First-principles data

rVV10 predicts that NbSnS3Se (Cm) has an average volume per atom of 23.9 Å³ per atom. revPBE gives α-cristobalite GeO₂ (remark: doubtful: it includes the strain energy of another functional's geometry) a formation energy per atom of -1.26 eV/atom. Measurements on GeO2 (P3121) find a formation enthalpy of -550 kJ/mol (298 K, thermochemical tables). r2SCAN gives the neutral gold self-interstitial in L12 PtAu₃ (32-atom cell, Pt-rich) (remark: doubtful) an E_form of 3.81 eV. vdW-DF2 predicts that the (112̄0) face of trigonal HgCd₂ZnO₄ (P3m1) (3.5 Å film) has a VBM depth below vacuum of 5.48 eV. r2SCAN predicts that Al substituting for Mg in MgCuSn (F-43m) (1 in 8) has a lattice parameter a of 6.157 Å, a mean dopant-site bond length (CN = 4) of 2.588 Å and a relative change in volume per atom of -0.935 %. PBEsol predicts that a neutral vacant platinum site (next to 6 Ni, 2 Pt and 4 Sb) in tetragonal Pt₃Ni₃Sb₂ (P4̄m2) (32-atom cell) has a D(E) averaged from about 0.4 eV below to about 0.4 eV above EF of 0.782 states/eV per atom. PBEsol predicts that the (110) face of cubic Ba₂YTaO₆ (6.0 Å film) has a conduction band minimum below the vacuum level of 2.73 eV. PBE predicts that a neutral carbon interstitial defect in rhombohedral Sb (R3̄m) (32-atom cell) has a D(E) averaged from about 0.4 eV below to about 0.4 eV above EF of 0.341 states/eV per atom. r²SCAN+D3(BJ)-ATM gives a neutral sulfur-on-molybdenum antisite defect in orthorhombic WMo₂VS₈ (Imm2) (24-atom cell, from the pure elements) (remark: doubtful: it includes the strain energy of another functional's geometry) an E_form of 6.95 eV. r2SCAN predicts that the (11-20) surface of AlCu (R-3m) (8.3 Å film) has a D(E) averaged from about 0.2 eV below to about 0.2 eV above EF of 0.416 states/eV per atom. PBE+D3(BJ) predicts that a neutral vacant selenium site (site 1 of 3) in trigonal NbMo₃S₅Se₃ (P3m1) (36-atom cell) has a mean outward displacement of first-shell atoms from the defect site of -0.008 Å and a largest atomic shift in the host crystal of 0.070 Å. PBEsol gives the (100) surface of ScTaB2 (Pmn21) (7.8 Å film) a work function of 3.67 eV. HSE06@PBE predicts that trigonal K₃Cl₂Br (P3̄m1) has a computed maximum gap around the Fermi energy of 5.668 eV and a computed gap between the highest occupied and lowest unoccupied levels of 5.668 eV. SevenNet-0+D3(BJ) (machine-learned potential) gives fluorine at the oxygen position (site 1 of 9) in monoclinic La₅YO₉ (Cm) (1 in 18) a substitution energy E_sub of -0.17 eV. PBE+D3(BJ) predicts that bismuth at the tellurium position (site 1 of 2) in trigonal Sn₄SSe₅Te₂ (P3m1) (25% Bi) has a lattice parameter a of 3.852 Å, a mean dopant-site bond length (CN = 3) of 2.996 Å and a relative change in volume per atom of -0.181 %. PET-MAD-S 1.6 (machine-learned potential) predicts that Zn4Te3Se (P-43m) has an average volume per atom of 27.0 Å³ per atom.